Simulation summary

Task: estimate the GGA-PBE result for perovskite europium titanium oxide in Pm3̄m (+2% uniaxial strain along [110]).
Answer: ρ 6.728 g/cc, average nearest-neighbor distance 2.125 Å, min. O–1NN distance 1.956 Å, longest center-to-vertex distance in the O coordination polyhedron 1.978 Å and average transverse strain -0.521 %
In experiments on unstrained EuTiO3 (perovskite type, Pm-3m), the density is 6.952 g/cm³ (X-ray cell volume).

Q: What does GGA-PBEsol give for AgLi₃ in Fm3̄m (+2.4% biaxial strain in the (001) plane)?
A: The ρ is 3.289 g/cc, the average nearest-neighbor distance is 2.766 Å, the min. Ag–1NN distance is 2.766 Å, the longest center-to-vertex distance in the Ag coordination polyhedron is 2.766 Å and the ε⊥ (normal to the (001) plane) is -4.014 %.

Q: What does GGA-PBE give for Al₅InAs₆ in P31m?
A: The ρ is 3.963 g/cc, the average nearest-neighbor distance is 2.493 Å, the lattice parameter along the a axis is 7.090 Å, the length of lattice vector c is 6.731 Å and the average distance from the As site to the atoms in its nearest-neighbour shell is 2.508 Å.

Q: What does GGA-PBE give for Au₂CaSi₂ in I4/mmm?
A: The ρ is 8.444 g/cc, the average nearest-neighbor distance is 2.621 Å, the lattice parameter along the a axis is 4.379 Å, the length of lattice vector c is 10.05 Å and the average distance from the Ca site to its 16 nearest neighbors is 3.321 Å.
Experiment gives it a = 4.32, c = 10.02 Å (ThCr2Si2 type, single crystal, X-ray diffraction).

Q: What does GGA-PBEsol give for Ga3AlN4 in Pmm2?
A: The ρ is 5.446 g/cc, the average nearest-neighbor distance is 1.918 Å, the lattice parameter along the a axis is 3.160 Å, the b-axis length is 6.319 Å, the length of lattice vector c is 4.463 Å and the average distance from the N site to its 4 nearest neighbors is 1.934 Å.

Task: estimate the GGA-PBE result for LiOsCa2O6 in Fm-3m.
Answer: ρ 5.364 g/cc, average nearest-neighbor distance 2.068 Å, lattice parameter along the a axis 7.732 Å and average distance from the Ca site to its 12 nearest neighbors 2.734 Å

Q: What does GGA-PBEsol give for NiSi₂ (nickel disilicide) in P4/mmm?
A: The ρ is 4.913 g/cc, the average nearest-neighbor distance is 2.361 Å, the lattice parameter along the a axis is 2.735 Å, the length of lattice vector c is 5.190 Å and the average distance from the Ni site to its 8 nearest neighbors is 2.402 Å.
As measured, NiSi2 (cubic, Fm-3m) has a density of 4.83 g/cm³ (298 K).

Q: What does GGA-PBE give for ZrSiGe₂ in P3m1?
A: The ρ is 4.317 g/cc, the average nearest-neighbor distance is 2.491 Å, the lattice parameter along the a axis is 4.035 Å, the length of lattice vector c is 7.217 Å and the average distance from the Zr site to its 4 nearest neighbors is 2.664 Å.

Task: estimate the PBE+D3(BJ) result for SnWS₃Se in P3m1.
Answer: ρ 6.560 g/cc, average nearest-neighbor distance 2.525 Å, lattice parameter along the a axis 3.398 Å, length of lattice vector c 12.09 Å and average distance from the Sn site to its 6 nearest neighbors 2.558 Å

Task: estimate the GGA-PBE result for Pb₃N₂P₂ in Pm.
Answer: ρ 7.175 g/cc, average nearest-neighbor distance 2.341 Å, lattice parameter along the a axis 8.941 Å, b-axis length 3.772 Å, length of lattice vector c 10.21 Å and angle β between the conventional lattice vectors a and c 107.0 degrees

Q: What does GGA-PBEsol give for Ni4GeSi3 in Pm?
A: The ρ is 6.691 g/cc, the average nearest-neighbor distance is 2.280 Å, the lattice parameter along the a axis is 5.193 Å, the b-axis length is 3.337 Å, the length of lattice vector c is 5.609 Å and the angle β between the conventional lattice vectors a and c is 90.08 degrees.

Q: What does GGA-PBEsol give for NbZr₃O₈ in Pmm2?
A: The ρ is 6.274 g/cc, the average nearest-neighbor distance is 2.058 Å, the lattice parameter along the a axis is 3.576 Å, the b-axis length is 7.143 Å, the length of lattice vector c is 5.125 Å and the average distance from the Nb site to its 4 nearest neighbors is 2.032 Å.

Task: estimate the GGA-PBEsol result for Nb2S5 in I4/mmm (at 6 GPa).
Answer: ρ 3.376 g/cc, average nearest-neighbor distance 2.256 Å, min. S–1NN distance 2.155 Å, longest center-to-vertex distance in the S coordination polyhedron 2.331 Å and relative volume change -27.59 %

Task: estimate the GGA-PBEsol result for ordered Ba₀.₅Ca₀.₅SnO₃ in Imm2.
Answer: ρ 6.316 g/cc, average nearest-neighbor distance 2.153 Å, lattice parameter along the a axis 5.784 Å, b-axis length 8.074 Å, length of lattice vector c 5.752 Å and average distance from the Ca site to its 5 nearest neighbors 2.437 Å

Q: What does GGA-PBEsol give for Hg2SSe in R3m?
A: The ρ is 7.812 g/cc, the lattice parameter along the a axis is 4.250 Å and the average distance from the Hg site to its 4 nearest neighbors is 2.606 Å.

Task: estimate the GGA-PBE result for Ni₂CoCu in F4̄3m.
Answer: ρ 8.878 g/cc, average nearest-neighbor distance 2.442 Å, lattice parameter along the a axis 5.641 Å and average distance from the Cu site to its 8 nearest neighbors 2.442 Å

Q: What does GGA-PBEsol give for ScCuTe₂ in R3̄m?
A: The ρ is 6.514 g/cc, the average nearest-neighbor distance is 2.820 Å, the lattice parameter along the a axis is 4.029 Å, the length of lattice vector c is 19.79 Å and the average distance from the Sc site to its 6 nearest neighbors is 2.917 Å.

Task: estimate the GGA-PBE result for NiAs-type nickel(II) telluride in P6₃/mmc.
Answer: ρ 8.323 g/cc, average nearest-neighbor distance 2.660 Å, lattice parameter along the a axis 4.028 Å, length of lattice vector c 5.290 Å and average distance from the Ni site to its 8 nearest neighbors 2.668 Å
As measured, it has a density of 8.37 g/cm³ (NiAs type, powder, X-ray density) and a = 3.96, c = 5.35 Å (293 K).

Task: estimate the GGA-PBE result for chalcopyrite MgSiN2 in I-42d.
Answer: ρ 3.093 g/cc, average nearest-neighbor distance 1.849 Å, lattice parameter along the a axis 4.623 Å, length of lattice vector c 8.077 Å and d_min(Mg–any atom) 2.108 Å
In experiments on MgSiN2 (Pna21), the density is 3140 kg/m³ (ceramic, 300 K).

Q: What does rVV10 give for ordered SnS₀.₂₅Se₀.₇₅ in Pm?
A: The ρ is 5.492 g/cc, the average nearest-neighbor distance is 2.774 Å, the lattice parameter along the a axis is 4.558 Å, the b-axis length is 4.200 Å, the length of lattice vector c is 11.75 Å and the angle β between the conventional lattice vectors a and c is 90.19 degrees.

Task: estimate the GGA-PBE result for MgTe (magnesium telluride) in F4̄3m.
Answer: ρ 3.662 g/cc, average nearest-neighbor distance 2.818 Å, lattice parameter along the a axis 6.507 Å and average distance from the Mg site to its 4 nearest neighbors 2.818 Å
Experimentally, it has a = 6.42 Å (zincblende). Experimentally, MgTe (wurtzite, P63mc) has a density of 3.85 g/cm³.

Task: estimate the GGA-PBEsol result for CoScO₃ in R3̄c.
Answer: ρ 5.456 g/cc, average nearest-neighbor distance 1.914 Å, lattice parameter along the a axis 5.196 Å, length of lattice vector c 11.86 Å and average distance from the Sc site to its 9 nearest neighbors 2.372 Å

Q: What does r²SCAN give for Al₂InN₂As in P3m1?
A: The ρ is 4.749 g/cc, the average nearest-neighbor distance is 2.066 Å, the lattice parameter along the a axis is 3.515 Å, the length of lattice vector c is 8.880 Å and the average distance from the N site to its 4 nearest neighbors is 2.103 Å.

Task: estimate the rev-vdW-DF2 result for Zr2TiMoTe8 in P2/m.
Answer: ρ 6.812 g/cc, average nearest-neighbor distance 2.802 Å, lattice parameter along the a axis 6.562 Å, b-axis length 3.776 Å, length of lattice vector c 13.25 Å and angle β between the conventional lattice vectors a and c 90.07 degrees